We ran DFT (LDA) on Ge2Si3C3Sn2 in R3m (-1% biaxial strain in the (0001) plane) and found that its strain-induced change in total energy is 2.451 meV/atom and its average of the two in-plane principal stresses (tension taken as positive) is -2.508 GPa.
When a 2D form of CrTe₂ is calculated with PW91 (remark: not the ground state), the work function is 5.18 eV.
We ran DFT-PBE on In₃PAs₂ in I4̄m2, No. 119 and found that its bulk elastic modulus is 53 GPa.
When NiAl in R3̄m, No. 166 (under biaxial strain of -0.8% in the (0001) plane) is calculated with DFT (LDA) (remark: without LO-TO splitting), the highest phonon wavenumber at q = 0 (without LO–TO splitting) is 374 cm⁻¹.
When WMo3 in P4/mmm is calculated with DFT-PBEsol, the elastic stiffness c33 is 512.5 GPa, the elastic stiffness c44 is 117.9 GPa, the Poisson's ratio (Hill) is 0.300, the isotropic aggregate V_P is 6.093 km/s, the polycrystalline shear wave velocity is 3.259 km/s and the Debye temperature from elastic constants is 435.5 K.
When Hf₃Ti₄N₇ in Immm, No. 71 (+1.2% shear, axes [100] and [010]) is calculated with DFT-PBE, the average distance from each atom to its closest neighbor is 2.159 Å, the shortest N–neighbor distance in the first coordination shell is 2.127 Å and the maximum distance from N to its first-shell neighbors is 2.265 Å.
We ran DFT-PBEsol on Pb₂ZrSnO₆ in P4/mmm, No. 123 (at the lattice parameters of Pb₂RuSnO₆) and found that its calculated smallest valence-to-conduction band gap at the same k-point is 2.562 eV.
We ran DFT-PBEsol on a sheet of PtTe2 (remark: without LO-TO splitting) and found that its highest phonon wavenumber at q = 0 (without LO–TO splitting) is 182 cm⁻¹.
When YAgMg in P-62m is calculated with PET-MAD-S 1.6 (machine-learned potential), the elastic stiffness c44 is 28.57 GPa, the Poisson's ratio (Hill) is 0.365, the isotropic aggregate V_P is 3.646 km/s, the polycrystalline shear wave velocity is 1.678 km/s and the Debye temperature from elastic constants is 197.2 K.
We ran PET-OMAD-S (machine-learned potential) on Ni₆MgAlC₂ in P4/mmm, No. 123 and found that its volume per atom is 10.6 Å³ per atom.
We ran PET-OMat-S (machine-learned potential) on TiMoCoAl in Pmmm, No. 47 (under biaxial strain of +1.5% in the (010) plane) and found that its frequency of the lowest Γ-point optical mode (negative values denote imaginary frequencies) is 106.0 cm⁻¹.
We ran PBE+U on perovskite InCrO₃ and found that its net spin moment is 0.00 μ_B/atom.
When NbWS4 in P-6m2 is calculated with optB86b-vdW, the electronic DOS in a window of about ±0.2 eV centered on the Fermi energy is 0.425 states/eV per atom.
When GaAlN2 in Pm is calculated with HSE06@PBE, the calculated band gap E_g is 4.09 eV.
We ran DFT-PBE on skutterudite CoSb₃ and found that its bulk elastic modulus is 85 GPa. In the lab, it shows a bulk modulus of 84 GPa (skutterudite).
When IrSi in Pm-3m is calculated with DFT-PBEsol, the formation energy is -0.33 eV atom⁻¹. Experiment gives IrSi (Pnma) a formation enthalpy of -127.6 kJ/mol (powder, high-temperature mixing calorimetry).